First-principles data

Task: estimate the DFT (PBEsol) result for tetragonal SrPbHf₂O₆ [I-42m].
Answer: average volume per atom 13.5 Å³/atom

Task: estimate the DFT (PBEsol) result for orthorhombic TaNbP₂ [Imm2].
Answer: average volume per atom 15.5 Å³/atom

Q: What does DFT (r2SCAN) give for zinc-blende InAs (-2% axial strain in the [001] direction)?
A: The average volume per atom is 28.3 Å³/atom.
Measurements on unstrained InAs (F-43m) find a volume of 27.79 Å³/atom (diffraction).

Task: estimate the DFT (PBEsol) result for trigonal NbTiC [P3m1].
Answer: average volume per atom 13.3 Å³/atom